Simulation summary

## SnCs3Te3(111) slab (space group No. 15)
r²SCAN+rVV10 results
surface energy γ: 0.25 J/m²

## ordered PbSe0.5S0.5 (space group No. 166)
r²SCAN+rVV10 results
mass per unit volume: 7.91 g/cm³
signed distance to the hull of all other phases (positive above): 4 meV per atom
cohesive energy: 3.66 eV atom⁻¹

## Cd11TiC12N24 (space group No. 12)
B3LYP results
remark: the magnetic order is undecided
magnetic moment: 0.04 μ_B/atom

## Bi2OsTi4 (space group No. 140)
r2SCAN results
bulk modulus B_0: 89 GPa

## AlNb3C (space group No. 63), isolated Si solute atom
r2SCAN results
E_sol(Si): -1.62 eV
solution energy of Si at the solubility limit: 0.11 eV
relaxation volume of the Si solute: -3.7 Å3

## LaCaGe2(001) slab (space group No. 38)
RPBE results
remark: on the La side of (001), next to Ge and La
dissociation barrier of adsorbed N2 (RPBE): 1.68 eV
RPBE energy barrier for dissociative chemisorption of N2(g): 1.16 eV
RPBE transition-state energy for N2 dissociation: 1.163 eV

## La8PbSrSi6O26 (space group No. 143)
HSE06 results
calculated band-gap energy: 6.07 eV

## LaGaSe2 (space group Pmc21), (100) surface
r²SCAN+rVV10 results
ionisation energy I at the semilocal level: 4.63 eV
EA (semi-local DFT): 4.06 eV

## Bi2MgO6 (space group P42/mnm), (110) surface
r2SCAN results
surface energy γ: 1.05 J/m²

## ordered KTe0.5S1.5(01-11) slab (space group No. 147)
r²SCAN+rVV10 results
surface energy γ: 0.27 J/m²

## YBi2Cu2O4Se2 (space group I4/mmm), neutral Se vacancy
r²SCAN+rVV10 results
M_tot(with vacancy) − M_tot(pristine): 0.00 Bohr magnetons

## pyrite-type MgSe2 (space group Pa-3)
HSE06 results
calculated band-gap energy: 2.64 eV

## GaCdSbS (space group No. 160)
HSE06 results
calculated direct band gap: 0.90 eV
calculated band gap in the presence of spin-orbit coupling: 0.68 eV

## MoV2 (space group No. 69)
r2SCAN results
enthalpy of formation: -0.07 eV atom⁻¹

## Mo17NiN36(10-14) slab (space group No. 160)
r2SCAN results
remark: perhaps lowered by a distortion
surface energy γ: 2.10 J/m²

## NbSc7Au8S16 (space group No. 12)
r²SCANh results
calculated band-gap energy: 0.99 eV

## Pt2Ge5(100) slab (space group No. 15)
LDA results
surface energy γ: 0.80 J/m²

## Gd3Bi2O8 (space group Cm)
r2SCAN results
mass per unit volume: 8.34 g/cm³
signed distance to the hull of all other phases (positive above): 98 meV per atom
cohesive energy: 5.62 eV atom⁻¹

## Al31AuO48 (space group No. 146)
r2SCAN results
calculated band-gap energy: 1.32 eV

## Al5Pt2Ba(001) slab (space group No. 71)
r2SCAN results
surface energy γ: 1.11 J/m²

## OsCd16Hg7Se16S8 (space group No. 1)
r2SCAN results
mass per unit volume: 6.16 g/cm³
signed distance to the hull of all other phases (positive above): 98 meV per atom
cohesive energy: 2.45 eV atom⁻¹
N(E_F): 0.05 per eV per atom

## Au5Cu9(01-12) slab (space group No. 166)
r2SCAN results
surface energy γ: 1.09 J/m²

## Mg2Rh (space group I4/mmm), face: (0 0 1)
r2SCAN results
weighted surface energy γ̄ (Wulff shape): 0.99 J/m²
percentage area of the main crystallographic form in the equilibrium habit: 44 %
degree of flatness of the equilibrium particle shape: 2.38
elongation ratio of the Wulff shape: 1
sphericity (Wulff construction): 0.82
nanoparticle formation energy (size 5 nm): -0.277 eV atom⁻¹

## Cr3TeI7 (space group No. 156)
r²SCAN+rVV10 results
shear modulus: 13 GPa
elastic modulus: 33 GPa

## ε-Cu15Si4
r2SCAN results
surface energy for the energetically favored orientation and termination: 1.49 J/m²
work function ϕ of the energetically favoured termination of the easiest-to-form crystal face: 4.78 eV

## TiS5 (space group No. 63)
r²SCAN+D4 results
mass per unit volume: 2.82 g/cm³
signed distance to the hull of all other phases (positive above): 105 meV per atom
N(E_F): 0.00 per eV per atom

## Ta4Pd3Te16 (space group C2/m), (201) surface
r²SCAN+rVV10 results
E_vac − E_F: 4.83 eV

## Ti6Mn2Sr7BaO24 (space group No. 38)
r²SCAN+U results
volume: 11.8 Å³ per atom

## α-AlCaF5 (space group No. 15)
r2SCAN results
volume: 13.0 Å³ per atom
experimental value: volume = 13.09 Å³/atom (diffraction)

## Gd3CuO6 (space group Cmc21)
r²SCAN+U results
remark: the magnetic order is undecided
maximum on-site magnetic moment: 6.86 Bohr magnetons
magnetization: 1.61 T
energy of the lowest non-ferromagnetic order relative to the ferromagnetic state: -25 meV per magnetic atom

## FeCu16Sr7O24 (space group No. 8)
r²SCAN+U results
remark: the magnetic order is undecided
maximum on-site magnetic moment: 3.46 Bohr magnetons
magnetization: 0.07 T
energy of the lowest non-ferromagnetic order relative to the ferromagnetic state: -111 meV per magnetic atom

## PtSi15B8P8(11-1) slab (space group No. 5)
r2SCAN results
surface energy γ: 1.59 J/m²